Within PBEsol, the (100) surface of MgZn2Te3 (Imm2) (8.7 Å film) is found to have a surface energy per unit area of 0.32 J m⁻².
The (001) surface of TiAl2 (I41/amd) (12.2 Å film) was studied in vdW-DF-cx (remark: doubtful: it includes the strain energy of another functional's geometry), where its surface energy per unit area equals 1.96 J m⁻².
Ca4F6BrCl (Pm) was studied in PBEsol, where its mean high-frequency relative permittivity equals 2.621.
CsTiICl2 (P4/mmm) was studied in PBEsol, where its magnetization M equals 0.40 μB per atom.
AlInO3(11-20) surface (#161) (5.2 Å film) was studied in PBEsol, where its ionization energy equals 6.47 eV.
Within PBEsol, Ag substituting for Mg (next to 12 Mg) in LiMg2 (P-3m1) (1 in 16) is found to have a lattice parameter a of 3.123 Å, a unit-cell edge length c of 14.98 Å, an average distance from the dopant site to its 12 nearest neighbors of 3.087 Å and a per-atom volume change ΔV/V0 of -2.688 %.
MgZnO2 (P-4m2) was studied in HSE06@PBE, where its calculated largest eigenvalue gap in the neighborhood of the Fermi level equals 3.871 eV and its calculated gap between the highest occupied and lowest unoccupied levels equals 3.871 eV. In experiments on Mg0.5Zn0.5O (alloy), the band gap is 4.5 eV (film, metastable solid solution).
rutile titania(1 0 0) surface (#136) (11.6 Å film) was studied in PBE, where its ionization energy equals 7.62 eV. As measured, TiO2 (P42/mnm) has an ionisation energy of 8.2 eV ((110) face).
Within MACE-MPA-0 (machine-learned potential), VMnSi4 (C2/m) is found to have a shear modulus (VRH average) of 119.6 GPa, a VRH Young's modulus of 297.5 GPa, an isotropic Poisson ratio (VRH) of 0.244, an aggregate compressional wave velocity VP of 8.393 km s⁻¹, a speed of sound (shear waves, polycrystal) of 4.883 km s⁻¹ and an elastic-constant Debye temperature TD of 703.6 K.
Mg2CdZn3O6 (#8) was studied in HSEsol, where its calculated energy band gap equals 2.67 eV.
Within PBEsol, LaPd2Sb2(1 0 0) surface (#129) (6.9 Å film) (remark: doubtful) is found to have an electronic DOS in a window of about ±0.2 eV centered on the Fermi energy of 0.519 states/eV per atom.
A P substitutional on N (next to 1 Cr and 5 Ti) in Ti3CrN4 (#123) (1 in 16) was studied in PBEsol, where its substitution energy E_sub equals 4.20 eV.
Within LDA, a neutral Ti vacancy (site 2 of 3) in a sheet of ZrTi3Te4P2 (20-atom cell, from the pure elements) (remark: doubtful: it includes the strain energy of another functional's geometry) is found to have an energy of formation of 3.89 eV.
Within EAM (force field), Ag3Pd (Pm-3m) is found to have a shear modulus (VRH average) of 36.65 GPa, a VRH Young's modulus of 99.15 GPa, a ΔE_mix vs. Fm-3m Ag and Fm-3m Pd of 60.54 meV atom⁻¹, an isotropic Poisson ratio (VRH) of 0.352, an aggregate compressional wave velocity VP of 3.837 km s⁻¹ and a speed of sound (shear waves, polycrystal) of 1.832 km s⁻¹.
BiSbTe3 (#11) was studied in HSE06@PBE, where its calculated energy band gap equals 0.48 eV.
ordered Sc0.8In0.2N(0 1 0) surface (#71) (4.5 Å film) was studied in r²SCAN, where its mean distance to the closest neighbouring atom equals 2.169 Å, its distance between the top and bottom atomic planes of the slab equals 2.440 Å and its shortest nearest-neighbor distance equals 2.117 Å.
Within MACE-MPA-0 (machine-learned potential), aluminium tantalate (AlTaO4) (#109) is found to have a heat of formation of -3.07 eV per atom.
Cu3Al4(1 0 0) surface (#12) (13.1 Å film) was studied in r²SCAN, where its surface energy per unit area equals 1.10 J m⁻².
GaAlO3(0 1 0) surface (#9) (11.2 Å film) was studied in r²SCAN, where its mean distance to the closest neighbouring atom equals 1.728 Å, its distance between the top and bottom atomic planes of the slab equals 9.823 Å and its shortest nearest-neighbor distance equals 1.675 Å.
A Ni substitutional on Mn in Mg3MnO4 (#12) (1 in 6) was studied in r²SCAN, where its total spin moment ms of the cell equals 3 μ_B and its largest local magnetic moment (spin contribution) equals 4.160 μ_B.
LaScAl2O6 (Imm2) was studied in PBE, where its lattice parameter a equals 5.347 Å, its lattice constant b equals 7.487 Å and its unit-cell edge length c equals 5.260 Å.
Within rev-vdW-DF2, palladium diselenide (PdSe2) (#205) is found to have a lattice parameter a of 6.226 Å.
Within optB88-vdW, FeCoO4 (#10) is found to have a heat of formation of -1.31 eV per atom.
Li4PH(0 0 1) surface (#88) (15.1 Å film) was studied in WC, where its calculated energy band gap equals 1.30 eV.